With GLLB-SC, we obtain for barium dichloride (BaCl2) (Pnma, orthorhombic) (-2.4% (001) biaxial strain) a theoretical minimum direct energy gap of 8.310 eV. With MACE-MPA-0 (machine-learned potential), we obtain for BiAu3 (Fm-3m, cubic) (remark: without LO-TO splitting) a highest optical phonon frequency at Γ of 79 1/cm. With PBE+D3(BJ), we obtain for Hg4Se3S (P-43m, cubic) (-1.2% (001) biaxial strain) a strain energy per atom of 0.809 meV atom⁻¹ and a mean biaxial stress (tension positive) of -0.390 GPa. Calculations on SnGeO4 (C2/m) (on the lattice of SnSiO4) with r2SCAN yield an effective mass of electrons of 0.46 mₑ. With Stillinger-Weber (force field), we obtain for wurtzite CdS (P63mc) (+3% biaxial strain in the (0001) plane) an average volume per atom of 26.0 Å^3/atom. Measurements on unstrained CdS (P63mc) find a volume of 25.12 Å³/atom (diffraction). With PET-OMat-S (machine-learned potential), we obtain for cubic CoSe2 (Pa-3) an average volume per atom of 16.8 Å^3/atom. When it is measured, the volume is 16.76 Å³/atom (diffraction). With MACE-MPA-0 (machine-learned potential), we obtain for B2AlAsSb2 (P3m1, trigonal) an isotropic shear modulus μ (Hill approximation) of 40.58 GPa, a Hill Young's modulus EH of 106.2 GPa, an elastic tensor component C11 of 162.6 GPa, an elastic tensor component C12 of 71.78 GPa, an elastic tensor component C13 of 53.09 GPa and an elastic tensor component C33 of 151.1 GPa. Calculations on HgCd2S2Se (P3m1, trigonal) with TPSS yield a theoretical E_gap of 0.16 eV. With PBEsol, we obtain for Cr2AlGaO6 (R3) (remark: not the ground state; doubtful) an effective mass of electrons of 2.55 mₑ. Calculations on PbGe2C (P3m1, trigonal) (-3% equibiaxial strain in (0001), other strain components zero) with rev-vdW-DF2 yield a density of states within about 0.2 eV of the Fermi energy of 0.433 states/eV per atom, a mean magnitude of the group velocity on the Fermi surface of 5.839 10⁵ m/s and a mean biaxial stress (tension positive) of -7.492 GPa. Calculations on SnSi2CGe2 (Imm2, orthorhombic) (+2.4% equibiaxial strain in (010), other strain components zero) with PBE yield a mean NN distance of 2.161 Å, a shortest C–neighbor distance in the first coordination shell of 1.905 Å and a longest C bond length in the first coordination shell of 1.905 Å. With B3PW91, we obtain for rock salt barium monotelluride (-4.5% strain along [111], no Poisson relaxation) a theoretical E_gap of 2.18 eV. With LDA, we obtain for TaTi (Cmmm, orthorhombic) (-0.5% (010) biaxial strain) a total DOS at the Fermi energy of 1.865 states/eV per atom and a mean magnitude of the group velocity on the Fermi surface of 3.440 10⁵ m/s. With PBE, we obtain for ZnLi2OSe (P4/mmm, tetragonal) an isotropic shear modulus μ (Hill approximation) of 45.33 GPa, a Hill Young's modulus EH of 113.0 GPa, an elastic tensor component C11 of 120.1 GPa, an elastic tensor component C12 of 35.86 GPa and an elastic tensor component C13 of 54.69 GPa. With PBEsol, we obtain for SnSi7 (R3m) (+2% biaxial strain in the (0001) plane) (remark: doubtful: the gap is so narrow that the bands may be crossed or inverted) a theoretical E_gap of 0.07 eV. Calculations on La3Sb3V2O14 (P1, triclinic) with PBE+U yield a largest single-site spin moment (m_max) of 2.690 Bohr magnetons.